Benchmark for KFeSe2 (C2/c)

Néel temperature
- calculated, r2SCAN: 354 K
- measured: 310 K